First-principles data

At the PET-OMAD-S (machine-learned potential) level, trigonal CaZn2Sb2 (calcium zinc antimonide) [P-3m1, No. 164] shows an atomic volume of 24.7 Å3/atom. Experiment gives CaZn2Sb2 (P-3m1) a volume of 25.50 Å³/atom (diffraction).
According to Stillinger-Weber (force field), monoclinic Cd2TeS [Cm, No. 8] has an atomic volume of 29.1 Å3/atom.